Simulation summary

At the GGA-PBE level, CsNaTe (P4/nmm) (lattice parameters set to CsNaSe values) shows a frequency of the lowest Γ-point optical mode (negative values denote imaginary frequencies) of 47.42 cm^-1, a direction-averaged optical dielectric constant of 4.614, a directionally averaged long-wavelength refractive index of 2.148 and a birefringence (n_e − n_o) of -0.022. At the PET-OMat-S (machine-learned potential) level, GaAlPSb (R3m) shows a frequency of the lowest Γ-point optical mode (negative values denote imaginary frequencies) of 66.23 cm^-1. At the GFN1-xTB (tight binding) level, wurtzite gallium arsenide (uniaxially strained by +2.4% along [0001]) shows a frequency of the lowest Γ-point optical mode (negative values denote imaginary frequencies) of 49.55 cm^-1. At the PET-OMat-S (machine-learned potential) level, AgScSe2 (P4/mmm) shows a frequency of the lowest Γ-point optical mode (negative values denote imaginary frequencies) of -68.89 cm^-1. According to PBE+D3(BJ), In3GaSe4 (P3m1) has a frequency of the lowest Γ-point optical mode (negative values denote imaginary frequencies) of 18.57 cm^-1. According to rev-vdW-DF2, arsenic triiodide (R-3) (P = 4 GPa) has a frequency of the lowest Γ-point optical mode (negative values denote imaginary frequencies) of 51.75 cm^-1. According to GGA-PBE, Li3Cl2Br (P-6m2) has a frequency of the lowest Γ-point optical mode (negative values denote imaginary frequencies) of 15.77 cm^-1 and a direction-averaged optical dielectric constant of 3.098. When unstrained Si2N2O (Cmc21) is measured, the refractive index is 1.74 (at 589 nm, least principal value). At the GGA-PBEsol level, disilicon dinitride oxide (Cmc2_1) (+2% biaxial (100) strain at constant perpendicular cell length) shows a frequency of the lowest Γ-point optical mode (negative values denote imaginary frequencies) of 157.0 cm^-1, a direction-averaged optical dielectric constant of 3.388 and a directionally averaged long-wavelength refractive index of 1.841. According to MACE-MPA-0 (machine-learned potential), TiNbN2 (P3m1) has a frequency of the lowest Γ-point optical mode (negative values denote imaginary frequencies) of 136.1 cm^-1. At the r²SCAN level, SnGe (P6_3mc) (uniaxially strained by +0.8% along [11-20]) shows a frequency of the lowest Γ-point optical mode (negative values denote imaginary frequencies) of 41.04 cm^-1. According to GGA-PBE, Y2AlN3 (P-3m1) (P = 3 GPa) has a frequency of the lowest Γ-point optical mode (negative values denote imaginary frequencies) of 123.6 cm^-1. According to r²SCAN, ThZn2 (P6/mmm) (under +3.6% shear between [1-100] and [11-20]) has a frequency of the lowest Γ-point optical mode (negative values denote imaginary frequencies) of 110.9 cm^-1. At the GGA-PBE level, W3MoO12 (P4) (+1.5% biaxial (001) strain at constant perpendicular cell length) shows a frequency of the lowest Γ-point optical mode (negative values denote imaginary frequencies) of -415.3 cm^-1. According to PET-OMAD-S (machine-learned potential), SiHfS4 (Cmmm) has a frequency of the lowest Γ-point optical mode (negative values denote imaginary frequencies) of -27.66 cm^-1. At the Stillinger-Weber (force field) level, Zn3Se2Te (Imm2) shows a frequency of the lowest Γ-point optical mode (negative values denote imaginary frequencies) of 89.89 cm^-1. According to PET-MAD-S 1.6 (machine-learned potential), MoTaN2 (P-6m2) has a frequency of the lowest Γ-point optical mode (negative values denote imaginary frequencies) of 112.7 cm^-1. According to GGA-PBE, CuPt-ordered Ga2PAs (R3m) (uniaxially strained by +3% along [0001]) has a frequency of the lowest Γ-point optical mode (negative values denote imaginary frequencies) of 71.34 cm^-1. At the DFT-LDA level, Cr2Tl (I4/mmm) shows a frequency of the lowest Γ-point optical mode (negative values denote imaginary frequencies) of 123.0 cm^-1. According to MEAM (force field), MnFe2Co (Immm) has a frequency of the lowest Γ-point optical mode (negative values denote imaginary frequencies) of 112.1 cm^-1. At the PET-OMAD-S (machine-learned potential) level, ScAlN2 (P4/mmm) shows a frequency of the lowest Γ-point optical mode (negative values denote imaginary frequencies) of 191.4 cm^-1. In experiments on unstrained CsCdBr3 (hexagonal, P63/mmc), the refractive index is 1.76 (at 1000 nm). According to GGA-PBE, cesium cadmium bromide (P6_3/mmc) (uniaxially strained by +2% along [11-20]) has a frequency of the lowest Γ-point optical mode (negative values denote imaginary frequencies) of 13.28 cm^-1, a direction-averaged optical dielectric constant of 3.237 and a directionally averaged long-wavelength refractive index of 1.799. According to SevenNet-l3i5 (machine-learned potential), Ru2Cu3Al3 (P-6m2) has a frequency of the lowest Γ-point optical mode (negative values denote imaginary frequencies) of -74.15 cm^-1. At the PET-OMat-S (machine-learned potential) level, Th3Ge2 (P4/mbm) (-1.5% biaxial strain in the (001) plane) shows a frequency of the lowest Γ-point optical mode (negative values denote imaginary frequencies) of 58.19 cm^-1. At the rev-vdW-DF2 level, tin monoxide (Pmn2_1) shows a frequency of the lowest Γ-point optical mode (negative values denote imaginary frequencies) of 95.85 cm^-1. At the PET-MAD-S 1.6 (machine-learned potential) level, Cu4BN2Cl (P4/mmm) shows a frequency of the lowest Γ-point optical mode (negative values denote imaginary frequencies) of 32.54 cm^-1. At the MACE-MPA-0 (machine-learned potential) level, TaCoRe (P3m1) shows a frequency of the lowest Γ-point optical mode (negative values denote imaginary frequencies) of 51.24 cm^-1. According to GFN1-xTB (tight binding), Ru11Rh (Amm2) has a frequency of the lowest Γ-point optical mode (negative values denote imaginary frequencies) of 95.84 cm^-1. At the GGA-PBEsol level, KCaBi (P4/nmm) shows a frequency of the lowest Γ-point optical mode (negative values denote imaginary frequencies) of 53.49 cm^-1. At the PET-OMat-S (machine-learned potential) level, tantalum disilicide (I4/mmm) shows a frequency of the lowest Γ-point optical mode (negative values denote imaginary frequencies) of 258.9 cm^-1. At the PET-OMat-S (machine-learned potential) level, SnAlAsSe (P4/mmm) shows a frequency of the lowest Γ-point optical mode (negative values denote imaginary frequencies) of -48.68 cm^-1. At the MACE-MPA-0 (machine-learned potential) level, VTaC2 (P-6) shows a frequency of the lowest Γ-point optical mode (negative values denote imaginary frequencies) of 18.41 cm^-1. At the GGA-PBE level, zirconium silicate (Cmmm) (lattice parameters set to TiSiO4 values) shows a frequency of the lowest Γ-point optical mode (negative values denote imaginary frequencies) of -89.67 cm^-1.